Simulation summary

Calculations on Ga2CdSiP4 in I-4, No. 82 (temperature: 300) with r²SCAN yield a r2SCAN-BTE phonon thermal conductivity at 300 K, maximised over all directions of 21.45 W/mK, a r2SCAN-BTE orientationally averaged lattice thermal conductivity at 300 K in the isotopically pure limit of 20.91 W/mK, a τ_4ph⁻¹/τ_tot⁻¹ for heat-carrying modes (r2SCAN-BTE, T = 300 K) of 8.4 %, a cutoff MFP giving half of the total lattice thermal conductivity at 300 K by the BTE with the r2SCAN meta-GGA of 506.1 nm, a κ_L along a at 300 K (BTE, r2SCAN) of 21.45 W/mK and a lattice thermal conductivity along the b axis at 300 K (BTE, r2SCAN) of 21.45 W/mK.
With r²SCAN, we obtain for Al2Si2O7 in P21/c (temperature: 300) a r2SCAN-BTE phonon thermal conductivity at 300 K, maximised over all directions of 21.31 W/mK, a r2SCAN-BTE orientationally averaged lattice thermal conductivity at 300 K in the isotopically pure limit of 19.02 W/mK, a τ_4ph⁻¹/τ_tot⁻¹ for heat-carrying modes (r2SCAN-BTE, T = 300 K) of 7.1 %, a cutoff MFP giving half of the total lattice thermal conductivity at 300 K by the BTE with the r2SCAN meta-GGA of 110.5 nm, a κ_L along a at 300 K (BTE, r2SCAN) of 19.36 W/mK and a lattice thermal conductivity along the b axis at 300 K (BTE, r2SCAN) of 18.83 W/mK.
With r²SCAN, we obtain for Al2CaCO2 in P-3m1, No. 164 (temperature: 300) a r2SCAN-BTE phonon thermal conductivity at 300 K, maximised over all directions of 26.03 W/mK, a r2SCAN-BTE orientationally averaged lattice thermal conductivity at 300 K in the isotopically pure limit of 26.23 W/mK, a τ_4ph⁻¹/τ_tot⁻¹ for heat-carrying modes (r2SCAN-BTE, T = 300 K) of 5.0 %, a cutoff MFP giving half of the total lattice thermal conductivity at 300 K by the BTE with the r2SCAN meta-GGA of 44.2 nm, a κ_L along a at 300 K (BTE, r2SCAN) of 26.03 W/mK and a lattice thermal conductivity along the b axis at 300 K (BTE, r2SCAN) of 26.03 W/mK.
Calculations on SnPt2Zn2O8 in Cmc2_1, No. 36 with r²SCAN yield a r2SCAN-BTE phonon thermal conductivity at 300 K, maximised over all directions of 14.86 W/mK.
Calculations on Lu6TeO12 in R-3, No. 148 (temperature: 300) with r²SCAN yield a r2SCAN-BTE phonon thermal conductivity at 300 K, maximised over all directions of 6.38 W/mK, a r2SCAN-BTE orientationally averaged lattice thermal conductivity at 300 K in the isotopically pure limit of 5.52 W/mK, a τ_4ph⁻¹/τ_tot⁻¹ for heat-carrying modes (r2SCAN-BTE, T = 300 K) of 8.1 %, a cutoff MFP giving half of the total lattice thermal conductivity at 300 K by the BTE with the r2SCAN meta-GGA of 73.4 nm, a κ_L along a at 300 K (BTE, r2SCAN) of 5.08 W/mK and a lattice thermal conductivity along the b axis at 300 K (BTE, r2SCAN) of 5.08 W/mK.
With r²SCAN, we obtain for Sc2Sn3TeO12 in Cmm2 (temperature: 300) a r2SCAN-BTE phonon thermal conductivity at 300 K, maximised over all directions of 21.42 W/mK, a r2SCAN-BTE orientationally averaged lattice thermal conductivity at 300 K in the isotopically pure limit of 20.59 W/mK, a τ_4ph⁻¹/τ_tot⁻¹ for heat-carrying modes (r2SCAN-BTE, T = 300 K) of 2.8 %, a cutoff MFP giving half of the total lattice thermal conductivity at 300 K by the BTE with the r2SCAN meta-GGA of 112.8 nm, a κ_L along a at 300 K (BTE, r2SCAN) of 20.99 W/mK and a lattice thermal conductivity along the b axis at 300 K (BTE, r2SCAN) of 18.01 W/mK.
Calculations on Be2GeO4 in I-42m (temperature: 300) with r²SCAN yield a r2SCAN-BTE phonon thermal conductivity at 300 K, maximised over all directions of 78.33 W/mK, a r2SCAN-BTE orientationally averaged lattice thermal conductivity at 300 K in the isotopically pure limit of 67.89 W/mK, a τ_4ph⁻¹/τ_tot⁻¹ for heat-carrying modes (r2SCAN-BTE, T = 300 K) of 2.0 %, a cutoff MFP giving half of the total lattice thermal conductivity at 300 K by the BTE with the r2SCAN meta-GGA of 146.3 nm, a κ_L along a at 300 K (BTE, r2SCAN) of 53.99 W/mK and a lattice thermal conductivity along the b axis at 300 K (BTE, r2SCAN) of 53.99 W/mK.
Calculations on Ca6CBi2 in Fm-3m (temperature: 300) with r²SCAN yield a r2SCAN-BTE phonon thermal conductivity at 300 K, maximised over all directions of 2.19 W/mK, a r2SCAN-BTE orientationally averaged lattice thermal conductivity at 300 K in the isotopically pure limit of 2.21 W/mK, a τ_4ph⁻¹/τ_tot⁻¹ for heat-carrying modes (r2SCAN-BTE, T = 300 K) of 14.6 %, a cutoff MFP giving half of the total lattice thermal conductivity at 300 K by the BTE with the r2SCAN meta-GGA of 15.1 nm, a κ_L along a at 300 K (BTE, r2SCAN) of 2.19 W/mK and a lattice thermal conductivity along the b axis at 300 K (BTE, r2SCAN) of 2.19 W/mK.
Calculations on ordered Mg0.25Zn0.75S in P-43m, No. 215 (temperature: 300) with r²SCAN+rVV10 yield a r2SCAN-BTE phonon thermal conductivity at 300 K, maximised over all directions of 20.84 W/mK, a r2SCAN-BTE orientationally averaged lattice thermal conductivity at 300 K in the isotopically pure limit of 21.81 W/mK, a τ_4ph⁻¹/τ_tot⁻¹ for heat-carrying modes (r2SCAN-BTE, T = 300 K) of 13.9 %, a cutoff MFP giving half of the total lattice thermal conductivity at 300 K by the BTE with the r2SCAN meta-GGA of 284.2 nm, a κ_L along a at 300 K (BTE, r2SCAN) of 20.84 W/mK and a lattice thermal conductivity along the b axis at 300 K (BTE, r2SCAN) of 20.84 W/mK.
With r²SCAN+rVV10, we obtain for sulvanite-type VCu3Se4 (temperature: 300, grain: 50) a r2SCAN-BTE phonon thermal conductivity at 300 K, maximised over all directions of 7.74 W/mK, a r2SCAN-BTE orientationally averaged lattice thermal conductivity at 300 K in the isotopically pure limit of 7.93 W/mK, a τ_4ph⁻¹/τ_tot⁻¹ for heat-carrying modes (r2SCAN-BTE, T = 300 K) of 13.4 %, a cutoff MFP giving half of the total lattice thermal conductivity at 300 K by the BTE with the r2SCAN meta-GGA of 129.3 nm, a κ_L along a at 300 K (BTE, r2SCAN) of 7.74 W/mK and a lattice thermal conductivity along the b axis at 300 K (BTE, r2SCAN) of 7.74 W/mK. In experiments on VCu3Se4 (P-43m), the thermal conductivity is 7.07 W/(m K) (polycrystal, 99% dense, 323 K, less the electrons' part, laser flash with Dulong-Petit heat capacity).
Calculations on ZnCdCu4O8 in I-4, No. 82 (temperature: 300) with r²SCAN yield a r2SCAN-BTE phonon thermal conductivity at 300 K, maximised over all directions of 3.53 W/mK, a r2SCAN-BTE orientationally averaged lattice thermal conductivity at 300 K in the isotopically pure limit of 2.95 W/mK, a τ_4ph⁻¹/τ_tot⁻¹ for heat-carrying modes (r2SCAN-BTE, T = 300 K) of 18.4 %, a cutoff MFP giving half of the total lattice thermal conductivity at 300 K by the BTE with the r2SCAN meta-GGA of 11.0 nm, a κ_L along a at 300 K (BTE, r2SCAN) of 2.63 W/mK and a lattice thermal conductivity along the b axis at 300 K (BTE, r2SCAN) of 2.63 W/mK.
Calculations on PtTiO4 in Cmmm (temperature: 300) with r²SCAN yield a r2SCAN-BTE phonon thermal conductivity at 300 K, maximised over all directions of 36.88 W/mK, a r2SCAN-BTE orientationally averaged lattice thermal conductivity at 300 K in the isotopically pure limit of 20.73 W/mK, a τ_4ph⁻¹/τ_tot⁻¹ for heat-carrying modes (r2SCAN-BTE, T = 300 K) of 12.6 %, a cutoff MFP giving half of the total lattice thermal conductivity at 300 K by the BTE with the r2SCAN meta-GGA of 37.2 nm, a κ_L along a at 300 K (BTE, r2SCAN) of 12.62 W/mK and a lattice thermal conductivity along the b axis at 300 K (BTE, r2SCAN) of 12.25 W/mK.